Q: What does PBE+D3(BJ) give for Zn4SiGe3N8 (P1, no. 1)?
A: The calculated band gap is 2.1 eV.

Q: What does PET-MAD-S 1.6 (machine-learned potential) give for K6NI3 (Fm-3m, no. 225)?
A: The cell volume per atom is 43 Å^3/atom.

Task: estimate the DFT-PBEsol result for cuprite (cuprous oxide) (+2.25% [001]/[110] shear strain).
Answer: mean NN distance 1.830 Å, shortest Cu–X distance (X in the first shell) 1.829 Å and distance from Cu to its farthest first-shell neighbor 1.831 Å

Q: What does GFN1-xTB (tight binding) give for WSSe (P-3m1) (-1.2% uniaxial strain along [1-100])?
A: The cell volume per atom is 18 Å^3/atom.

Task: estimate the DFT-PBEsol result for WRuO5 (I4mm, no. 107).
Answer: cell volume per atom 17 Å^3/atom

Q: What does DFT-PBEsol give for Al2AsN (Cm, no. 8) (-0.5% (010) biaxial strain)?
A: The calculated band gap is 0.0 eV.

Task: estimate the DFT-r2SCAN result for In2PAs (P3m1, no. 156).
Answer: Debye characteristic temperature from elastic data 271.4 K

Task: estimate the PET-OMAD-S (machine-learned potential) result for Si6C5Ge (Cm) (+2.4% biaxial strain in the (001) plane).
Answer: cell volume per atom 12 Å^3/atom

Task: estimate the DFT-r2SCAN result for calcite-type indium borate (R-3c, no. 167) (biaxially strained by -4.5% in the (10-10) plane, cell otherwise fixed).
Answer: direction-averaged hole mass mh (harmonic mean) 1.339 m0 and average of the two in-plane principal stresses (tension taken as positive) -21.65 GPa

Task: estimate the PET-OMat-S (machine-learned potential) result for NaCl-type copper(I) iodide (remark: doubtful: it includes the strain energy of another functional's geometry).
Answer: relative energy vs. the P-3m1 polymorph 221.7 meV atom⁻¹

Q: What does LAK give for Ge5Si2C3 (Cm, no. 8) (remark: doubtful: it includes the strain energy of another functional's geometry)?
A: The ΔHf is 0.8 eV atom⁻¹.

Task: estimate the r2SCAN+D3(BJ) result for antimony telluride (R-3m, no. 166) (at p = 2 GPa).
Answer: cell volume per atom 31 Å^3/atom
In experiments on Sb2Te3 (R-3m) at ambient pressure, the volume is 31.24 Å³/atom (diffraction).

Q: What does SCAN give for TaNbB2 (Amm2)?
A: The near-Fermi-level density of states (DOS, window half-width ≈ 0.2 eV) is 0.206 states/eV per atom and the average Fermi velocity is 6.318 10⁵ m/s.

Q: What does MACE-MPA-0 (machine-learned potential) give for zirconium silicate (Pmc2_1, no. 26)?
A: The ΔHf is -2.9 eV atom⁻¹.
In the lab, ZrSiO4 (tetragonal, I41/amd) shows a formation enthalpy of -1990 kJ/mol, or -3.437 eV/atom.

Q: What does LAK give for Ge7Si5 (P3m1, no. 156)?
A: The calculated band gap is 0.7 eV.

Task: estimate the DFT-PBEsol result for lead sesquioxide (P2_1/c, no. 14) (+1.2% axial strain in the [100] direction).
Answer: direction-averaged hole mass mh (harmonic mean) 2.633 m0, E_strain 0.694 meV atom⁻¹ and uniaxial stress (+ tensile, − compressive) 1.311 GPa